Calculated properties

| compound | symmetry | system | method | calculated bandgap energy [eV] | experiment |
|---|---|---|---|---|---|
| RbCdHg3As3 | Pmm2 | - | PBEsol+D3(BJ) | 0.00 | - |
| CoNiGeSi | Pmc2₁ | (010) slab, t_film = 17.7 Å | DFT-PBE | 0.00 | - |
| AlBN₂ | R3m | (11-20) slab, t_film = 8.5 Å | DFT-r2SCAN | 2.96 | - |
| NaLiSe2 | P3m1 | - | GW (G0W0 from PBEsol) | 1.14 | - |
| CdHgS2 | Pmn21 | (100) surface, 8.5 Å film | HSE06@PBE | 2.20 | - |
| Ru3TiAl2 | P-3m1 | - | MS2 | 0.00 | - |
| WC-type MoP | - | (11-20) slab, t_film = 9.6 Å | revPBE | 0.00 | bulk MoP (P-6m2): band gap 0 eV (a metal, no gap) |
| monoclinic HfO₂ | - | - | HSE06@PBE | 5.91 | band gap 5.8 eV (monoclinic) |
| Ge₃SSeTe | P3m1 | (11-20) slab, t_film = 4.0 Å | PBE0@PBE | 2.28 | - |
| LiMgN | Pnma | (001) surface, 10.0 Å film | DFT-PBE | 0.42 | bulk LiMgN (alloy, Fm-3m): band gap 3.2 eV (photoacoustic spectroscopy) |
| ZrRuP | Pnma | (001) slab, t_film = 7.3 Å | DFT-PBE | 0.00 | bulk ZrRuP (Pnma): band gap 0 eV (a metal, no gap) |
| WMo2S6 | Cm | - | HSE06@PBE | 1.30 | - |